First-principles data

LiTiO2 (Fd-3m) by r2SCAN => ΔE_f -2.83 eV atom⁻¹
tetragonal Ga5CuS8 (#111) by r2SCAN+rVV10 => V/N 20.2 Å3/atom
monoclinic CeRb2O3 (#12) by r2SCAN => B_0 65 GPa
Cr2W3O12 (Pbcn) by r2SCAN => B_0 46 GPa
rhombohedral SnFe3 (#166), hydrogen at an interstitial site by r2SCAN => change in the cell's net magnetic moment due to a single hydrogen interstitial -0.22 μ_B, decrease in total magnetic moment on adding one H atom 0.22 μ_B
trigonal Au4Ti3C2 (#164) by r2SCAN => net magnetic moment μ 0.00 μB/atom
triclinic Ti11Zr3Bi2Sr16O48 (#1) by r2SCANh => V/N 12.8 Å3/atom
PdPtCdPb (Cmcm), (151) surface by r2SCAN => work function Φ 4.42 eV
tetragonal Ru2DyGe2 (#139) by r2SCAN => modulus of rigidity (G) 66 GPa, tensile modulus 173 GPa
beta-gallium(II) sulfide (0001) (#194) by band alignment in G0W0 (on r2SCAN's bands) => quasiparticle ionisation energy (IE) from G_0W_0 6.70 eV; vs experimental value: GaS (P63/mmc): ionisation energy = 6.5 eV (ultraviolet photoemission in ultrahigh vacuum)
hexagonal Hf5BSb3 (#193) by r2SCAN => B_0 132 GPa
cubic Mo3MgC3 (#221) by r2SCAN => density 7.31 g/cm³, energy relative to competing phases 360 meV per atom, cohesive energy (E_coh) 5.70 eV atom⁻¹, Fermi-level density of states 0.35 per eV per atom
cubic Fe3Co2Li3O8 (#229), ion: O, by: vacancy, directions: 1 by a search for hops corrected in HSE06 (with a learned potential, which alone relaxed some or all structures) (remark: here with no correction for the supercell's size) => V_O hopping barrier E_mig for the easiest percolating pathway at the HSE06 level 2.54 eV
CaAs2O6 (P-31m) by r2SCAN+U, scaled to measurement => E_em(Mn²⁺) from r²SCAN+U 2.43 eV
rhombohedral Sn2TeSe (#160) by the study of doping limits (r2SCAN+rVV10, against HSE06's band edges) => VBM-referenced Fermi energy at the hole-doping limit -0.78 eV, n-type Fermi-level pinning position below the conduction band edge 0.20 eV
monoclinic niobium(V) oxide (#12) by r2SCAN => computed E_gap 2.67 eV; vs experimental value: Nb2O5 (phase not stated): band gap = 3.48 eV